Computed values

Compound; Symmetry; System; Theory; Result; expt.
CaPO3; P21/c; -; r²SCAN; "electron mass (at 8° from the normal to the ab plane) 1.1 m_e; electron mass (along b) 1.2 m_e; electron mass (at 8° from a) 1.7 m_e"; -
Pd2Pt2Cu; R-3m; -; r²SCAN; "permittivity at 633 nm (ε1) -18; permittivity at 633 nm (ε2) 20"; -
platinum telluride PtTe; P42/mmc; -; r2SCAN+rVV10; volume 26.1 Å³/atom; PtTe (P63/mmc): volume 19.93 Å³/atom (diffraction)
Ca-Cu-Al compound Ca2CuAl; Amm2; -; r²SCAN; "mean Bader basin volume (Ca) 17.1 Å³; mean Bader basin volume (Cu) 37.9 Å³; mean Bader basin volume (Al) 33.5 Å³"; -
TlAsBr4; C2/c; -; r2SCAN+rVV10; "electrons per atom (filled shells, Tl 6s) 2.0; band centre from the valence band top (filled shells, Tl 6s) -3.69 eV; electrons per atom (filled shells, Tl 6p) 0.8; electrons per atom (filled shells, As 4s) 1.9; band centre from the valence band top (filled shells, As 4s) -9.88 eV; electrons per atom (filled shells, As 4p) 2.4"; -
Pb3VBr8; R-3m; -; r2SCAN+U+rVV10; largest spin moment within a sphere 2.62 μB; -
iron beryllium phosphide Fe2BeP; Fm-3m; -; r²SCAN; "unscreened plasma energy of free electrons 5.75 eV; lowest plasmon 4.43 eV; width of clear window above plasmon 0.00 eV; sunlight absorbed by an opaque piece 45 %; daylight through a 10 nm film 19 %; mean interband ε2 from 800 to 2500 nm 7.8"; -
bismuth thiophosphate; P21/c; -; HSE06; "calculated least direct gap 2.81 eV; calculated band gap with spin-orbit coupling 2.32 eV; calculated least direct gap with spin-orbit coupling 2.38 eV"; -
Hf2ON2; P1; -; r²SCAN; cohesive energy with spin-orbit coupling 7.29 eV/atom; -
RuAg3I2Cl6; C2/m; -; r2SCAN+rVV10; "mean Bader charge (Ag) 0.56 e; mean Bader charge (Ru) 1.38 e; mean Bader charge (I) -0.17 e; mean Bader charge (Cl) -0.45 e"; -
cesium mercury zinc bromide Cs2HgZn2Br6; P-1; -; r2SCAN+rVV10; "electrons per atom (filled shells, Cs 5p) 6.0; band centre from the valence band top (filled shells, Cs 5p) -7.02 eV; electrons per atom (filled shells, Hg 5d) 10; band centre from the valence band top (filled shells, Hg 5d) -4.27 eV; electrons per atom (filled shells, Zn 3d) 10; band centre from the valence band top (filled shells, Zn 3d) -5.87 eV"; -
VMnRu2; Fm-3m; -; r²SCAN; volume 13.4 Å³/atom; -
Sc4MgRh2Zn; R-3m; -; r²SCAN; states at the Fermi level 0.63 per eV per atom; -
NpO(SO4); C2/c; -; r2SCAN+U; volume 16.0 Å³/atom; -
potassium bismuth oxide K2BiO3; C2/m; -; r²SCAN; states at Fermi level with spin-orbit coupling 0.07 per eV per atom; -
C12H8Br2N2O2Ru; Pc; -; r2SCAN+rVV10; energy of formation -0.22 eV/atom; -
TaNb4Zn; P4/mmm; -; r²SCAN; volume 17.3 Å³/atom; -
strontium cobalt germanide Sr2CoGe2; C2/m; -; r²SCAN; volume 24.5 Å³/atom; -
Sr-Rh-Ga compound Sr2Rh2Ga; Immm; -; r²SCAN; "permittivity at 633 nm (ε1) 1.6; permittivity at 633 nm (ε2) 13"; -
Ca4Mg2Zn3; C2/m; -; r²SCAN; "permittivity at 633 nm (ε1) -11; permittivity at 633 nm (ε2) 7.2"; -
calcium scandium oxide CaSc4O6; Cmcm; -; r²SCAN; "elastic constant (C11) 327 GPa; elastic constant (C12) 109 GPa; elastic constant (C13) 90.0 GPa; elastic constant (C22) 288 GPa; elastic constant (C23) 102 GPa; elastic constant (C33) 252 GPa"; -
Mg-Au-Zn compound MgAu2Zn6; C2/m; -; r²SCAN; "shear modulus 23.2 GPa; Young's modulus 64.0 GPa; Poisson ratio 0.38; density 9.36 g/cm³; hydrostatic bulk modulus 81.8 GPa; universal anisotropy index 3.2"; -
lead tin tantalum oxide Pb4Sn2Ta2O13; Imm2; recoil-free γ-ray resonance absorption by tin-119; r²SCAN; "isomer shift against CaSnO3 or SnO2 (Sn) 0.06 mm/s; quadrupole splitting (Sn) 0.50 mm/s; field gradient Vzz (Sn) -5.77 ×10²¹ V/m²; field gradient's asymmetry (Sn) 0.55"; -
scandium titanium gallium nitride Sc2TiGaN; P4/mmm; -; r²SCAN; resistivity times mean free path along worst axis 24.7 ×10⁻¹⁶ Ω m²; -
zirconium arsenide Zr3As2; Pnma; -; r²SCAN; "reflectance (450 nm) 41 %; reflectance (550 nm) 43 %; reflectance (633 nm) 50 %; reflectance (650 nm) 50 %"; -
calcium chromium oxide Ca2Cr2O7; C2/m; -; r2SCAN+U; "energy above hull 91 meV/atom; density 3.08 g/cm³"; -
titanium tin selenide TiSnSe4; P2/m; -; r2SCAN+rVV10; states at Fermi level with spin-orbit coupling 0.25 per eV per atom; -
Ti-In-Al compound Ti5In2Al; I4/mmm; -; r²SCAN; "mean Bader charge (Ti) 0.57 e; mean Bader charge (In) -0.84 e; mean Bader charge (Al) -1.19 e"; -
SnY6P3S2; C2/m; -; r²SCAN; volume 23.6 Å³/atom; -
Zr-W-Mo compound ZrW5Mo6; Immm; -; r²SCAN; "colour CIELAB (L*) 79; colour CIELAB (a*) 2; colour CIELAB (b*) 0.00; colour CIELAB (C*) 2"; -
popovite (Cu5O10As2); -; -; r²SCAN; "elastic constant (C24) -20.1 GPa; elastic constant (C25) -18.4 GPa; elastic constant (C26) -7.6 GPa; elastic constant (C34) -10.9 GPa; elastic constant (C35) -47.2 GPa; elastic constant (C36) -4.0 GPa"; -
Y-Mg-Al compound Y2MgAl; Fm-3m; -; r²SCAN; "unscreened plasma energy of free electrons 3.05 eV; lowest plasmon 12.56 eV; interband onset 0.53 eV; sunlight absorbed by an opaque piece 46 %; daylight through a 10 nm film 21 %; mean interband ε2 from 800 to 2500 nm 22"; -